| Compound | Space group | Case | Functional | Volume [Å³ per atom] | measured |
|---|---|---|---|---|---|
| orthorhombic Hf4Ta3 | Imm2 | at 3 GPa | PET-OMat-S (machine-learned potential) | 20.2 | - |
| beta-Co | - | - | DFT (LDA) | 10.0 | volume 11.13 Å³/atom (291 K, diffraction) |
| tetragonal Cd2TiMnO6 | P4/mmm | - | DFT-PBE | 11.2 | - |
| orthorhombic GaAl3P2As2 | Pmm2 | - | DFT-PBE | 22.2 | - |
| orthorhombic CaZrGe2Si2 | Imm2 | - | PET-MAD-S 1.6 (machine-learned potential) | 20.0 | - |
| rhombohedral Sc2InAl2N5 | R-3m | +3% equibiaxial strain in (0001) | DFT-PBEsol | 10.8 | - |
| Sn2S3Se | Imm2 | +0.75% biaxial strain in the (001) plane | DFT-PBEsol | 24.1 | - |
| orthorhombic Nb3W3Zn4 | Amm2 | - | DFT-PBE | 15.8 | - |
| orthorhombic AgPd2Sn | Pmm2 | - | DFT-PBEsol | 16.3 | - |
| Sn2GeSi3N8 | Pm | +2.4% biaxial strain in the (001) plane | DFT-PBEsol | 12.9 | - |
| hexagonal TaNbC2 | P-6m2 | - | PET-OMat-S (machine-learned potential) | 13.3 | - |
| cubic Sn7Si | P-43m | - | PET-OMAD-S (machine-learned potential) | 32.7 | - |
| orthorhombic Al7N2P3As2 | Imm2 | +3% strain applied along the [001] axis | DFT-PBEsol | 17.7 | - |
| monoclinic AuGaTe2 | C2/m | - | MACE-MPA-0 (machine-learned potential) | 25.1 | - |
| 2H-AlP | - | +1% equibiaxial strain in (0001) | revPBE+D3(BJ) | 20.2 | - |
| monoclinic Ga2O3 | - | +1% strain applied along the [010] axis | DFT-PBEsol | 10.6 | unstrained Ga2O3 (C2/m): volume 10.44 Å³/atom (273 K, diffraction) |
| monoclinic Pd2GeBi | Cm | -0.5% strain applied along the [100] axis | PET-MAD-S 1.6 (machine-learned potential) | 19.5 | - |
| orthorhombic Sr2HfTiO6 | Pmm2 | +3% equibiaxial strain in (010) | DFT (r2SCAN) | 13.6 | - |
| trigonal HfZrCr4N6 | P3m1 | - | PET-OMat-S (machine-learned potential) | 9.9 | - |
| rocksalt NaH | - | +1.2% strain applied along the [001] axis | PBE+D3(BJ) | 13.3 | unstrained NaH (Fm-3m): volume 14.53 Å³/atom (diffraction) |
| Pt5TlSi | P4/mmm | +0.75% biaxial strain in the (001) plane | SevenNet-0 (machine-learned potential) | 16.8 | - |
| FeCo3 | Pm-3m | - | r²SCAN+rVV10 | 10.9 | - |
| half-Heusler HfNiSi | - | - | SCAN | 15.6 | - |
| orthorhombic Ba2AuSbS4 | Pmmm | at 0.5 GPa | r²SCAN+D3(BJ) | 27.9 | - |